Simulation summary

- chalcopyrite InAlAs2 in I-42d: an optimally tuned hybrid (PBE-based, with a spin-orbit correction) computed lowest direct band gap minus fundamental band gap from the optimally tuned hybrid 0.00 eV
- BaTa2O5F2 in I4/mmm: r2SCAN+rVV10 bulk modulus B0 99 GPa
- Cu2 Na1 O10 S2 in C2/m: DFT (r2SCAN) net spin moment 0.07 μB per atom
- Cl3 Rb1 Sc1 in P6₃/mmc: r2SCAN+rVV10 ΔEf -2.32 eV/atom
- Al2 Fe2 Rh1 in I4/mmm: DFT (r2SCAN) (remark: the magnetic order is undecided) largest local moment 2.56 μB, spontaneous magnetization 0.85 T, magnitude of the spin polarisation of the Fermi-level density of states 41 %, ferromagnetic stabilization energy relative to the lowest competing magnetic order 1 meV per magnetic atom
- Ca2 Ni1 O6 P1 in Cmc2₁: r2SCAN+U ρ_calc 3.66 g/cm3, formation energy with respect to competing phases 83 meV/atom
- Ag1 As1 In2 Se2 in I4̄m2: r2SCAN+rVV10 ΔEf -0.44 eV/atom
- Cs3 F4 O5 V2 in P1, start: HSE06: derived from G0W0@HSE06 G0W0 correction to the HSE06 band gap 2.06 eV
- Ba1 Mo1 O6 Se1 in P2₁/c: r2SCAN+rVV10 computed energy band gap 3.38 eV
- beryllium carbonate in P3₁21: r2SCAN0 ΔEf -2.06 eV/atom; vs experimental value: BeCO3 (phase not stated): formation enthalpy = -245 kcal/mol (298.15 K)
- TlSbO3 in P-31m: r2SCAN+rVV10 ρ_calc 5.45 g/cm3, formation energy with respect to competing phases 33 meV/atom, cohesion energy 4.14 eV/atom
- ramsdellite-type titania: DFT-PBE mean atomic volume 11.8 Å³ per atom; vs experimental value: volume = 11.43 Å³/atom (diffraction)
- zirconium(IV) nitride in Pnma: DFT (r2SCAN) mean atomic volume 12.4 Å³ per atom; vs experimental value: Zr3N4 (I-43d): volume = 10.94 Å³/atom (diffraction)
- F2 Fe1 O2 Sn1 in Cmmm: r2SCAN+U ΔEf -2.21 eV/atom
- mercury(II) tungstate in C2/c: hybrid DFT (HSE06) computed energy band gap 3.88 eV
- cobalt(III) fluoride in C2/c: r2SCAN+U maximum altermagnetic spin splitting 0.26 eV, avg. altermagnetic splitting ΔE_avg 0.056 eV, stabilization energy of the best altermagnetic state over the best non-altermagnetic state 29.4 meV per magnetic atom